NbSi7C3Ge5 (space group R3m, rhombohedral)
functional: DFT (PBEsol)
volume: 17 Å³/atom

YMnC2 (space group Cmcm, orthorhombic), ↑↓↑↓ spin order
functional: r2SCAN meta-GGA
mean density of states in a window of roughly ±0.4 eV centred on EF: 0.296 states/eV per atom
largest on-site spin moment: 1.900 Bohr magnetons

Na2MnS2 (space group Ibam, orthorhombic)
functional: PET-OMat-S (machine-learned potential)
remark: not the ground state
bulk modulus B0: 29 GPa

Au (space group I4/mmm)
functional: SevenNet-l3i5 (machine-learned potential)
volume: 18 Å³/atom
measured: Au (Fm-3m): volume 16.96 Å³/atom (diffraction)

ordered Ge0.875Si0.125C (space group R3m, rhombohedral), at 1 gigapascals
functional: r²SCAN+rVV10
volume: 12 Å³/atom

Si6CSn4Ge (space group P1, triclinic), ε_biax = -1.5% in the (010) plane
functional: BLYP
computed bandgap: 0.0 eV

GeSc4Se7 (space group P-3m1), +2.25% uniaxial strain along [11-20], other dimensions held
functional: r²SCAN+rVV10
average nearest-neighbor distance ⟨dNN⟩: 2.674 Å
minimum distance from Se to its nearest neighbors: 2.607 Å
maximum distance from Se to its first-shell neighbors: 2.895 Å

BaNiPb2 (space group Cmcm, orthorhombic), uniaxial strain ∥ [100]: +1%
functional: PET-MAD-S 1.6 (machine-learned potential)
volume: 28 Å³/atom

HfSe (space group P6_3/mmc, hexagonal)
functional: SOGGA
mean density of states in a window of roughly ±0.2 eV centred on EF: 0.294 states/eV per atom
Hill-averaged shear modulus GH: 97.79 GPa
E_VRH: 239.4 GPa
C11: 225.6 GPa
C12: 94.12 GPa
C13: 97.60 GPa

ordered In0.125Ga0.375Al0.5As (space group C2, monoclinic)
functional: HSE06 hybrid DFT
computed minimum direct band gap: 1.675 eV
directionally averaged hole effective mass (harmonic mean): 0.201 mₑ

Ti2VSSe5 (space group P3m1, trigonal)
functional: DFT-LDA
remark: doubtful: it includes the strain energy of another functional's geometry
enthalpy of formation: -1.1 eV atom⁻¹

Cr3Rh7 (space group C2/m)
functional: r2SCAN meta-GGA
remark: not the ground state
volume: 14 Å³/atom

Ca2OPo (space group P4/nmm, tetragonal)
functional: DFT (PBEsol)
bulk modulus B0: 52 GPa

NaAu3ZrTe4 (space group Ima2, orthorhombic)
functional: DFT (PBEsol)
volume: 30 Å³/atom

Ti8Pt (space group I4/mmm)
functional: DFT (PBEsol)
enthalpy of formation: -0.2 eV atom⁻¹

C8H18P2O4 (space group C2/m, monoclinic)
functional: r²SCAN+D3(BJ)
remark: doubtful
directionally averaged hole effective mass (harmonic mean): 4.445 mₑ